1. AlP (space group P63mc), on the lattice of AlAs: RPBE+D3 bulk modulus 50 GPa; vs lab value: unstrained AlP (F-43m): bulk modulus 95 GPa
2. HfZrTi₂S₈ (space group P2/m): optB88-vdW energy of formation -1.7 eV/atom
3. FeSb2 (space group I4/mcm): rVV10 (remark: not the ground state; doubtful) volume 21 Å³/atom; vs lab value: FeSb2 (Pnnm): volume 20.32 Å³/atom (diffraction)
4. KCdBi (space group P4/nmm): LDA volume 31 Å³/atom
5. ScGaAl₄N₆ (space group Cm): PBEsol mean distance from the Ga site to its 4 nearest neighbours 1.971 Å
6. Ag2CoCrO4 (space group C2/m): PBE+U net moment 0.4 μB/atom
7. Al3BN4 (space group P3m1): LAK volume 9 Å³/atom
8. B2 TiCo: PBE lattice constant a 2.981 Å, density 6.696 g/cm³, mean distance to the nearest neighbour 2.582 Å; vs lab value: a = 2.988 Å (cubic)
9. LiYPCl (space group R3m), (0001) biaxial strain, ε = +0.75%: PBE+D3(BJ) strain normal to the (0001) plane -0.484 %
10. MgGeZn₂O₄ (space group Cm): MACE-MPA-0 (machine-learned potential) bulk modulus 93 GPa
11. zinc-blende SnGe: GFN1-xTB (tight binding) shear modulus (Hill average) 22.94 GPa, Young's modulus (Hill average) 61.58 GPa, elastic constant C11 86.49 GPa, elastic constant C12 54.33 GPa, elastic constant C44 29.10 GPa
12. MgCd₂Zn₃O₆ (space group Cm), (100) biaxial strain, ε = +2.4%: MACE-MPA-0+D3(BJ) (machine-learned potential) volume 14 Å³/atom
13. antifluorite Li₂Te: PBEsol mean electron mass 0.35 m_e
14. Pb₂TiSnO₆ (space group Pmm2), (100) biaxial strain, ε = -0.75%: PBE longest distance from Sn to its first shell of neighbours 2.216 Å, strain normal to the (100) plane 0.577 %
15. Mg₄CdSe₅ (space group R3m): PBE+D3(BJ) hole mass (harmonic mean over directions) 0.488 m_e
16. GeF₂ (space group Pnma): PBE+D3(BJ) lattice constant a 8.424 Å, lattice constant b 5.349 Å, lattice constant c 4.360 Å, density 3.740 g/cm³, mean distance to the nearest neighbour 1.903 Å, shortest distance from Ge to its first shell of neighbours 1.855 Å; vs lab value: GeF2 (orthorhombic, P212121): density 3.64 g/cm³ (298 K)